DFT results

Ca2CuO2Cl2 (calcium copper oxychloride) (space group I4/mmm, #139)
functional: PET-OMAD-S (machine-learned potential)
V/N: 15.6 Å^3/atom
lab value: volume = 15.99 Å³/atom (diffraction)

HMnO2 (space group Pmn2_1, #31)
functional: SevenNet-0 (machine-learned potential)
remark: not the ground state
V/N: 8.9 Å^3/atom
lab value: HMnO2 (Pnma): volume = 8.72 Å³/atom (diffraction)

InGaAl2N4 (space group Pm), -0.75% uniaxial strain along [100]
functional: PET-OMAD-S+D3(BJ) (machine-learned potential)
V/N: 11.6 Å^3/atom

Cu3GaN (space group Pm-3m, #221), under 5 GPa
functional: r2SCAN meta-GGA
V/N: 11.8 Å^3/atom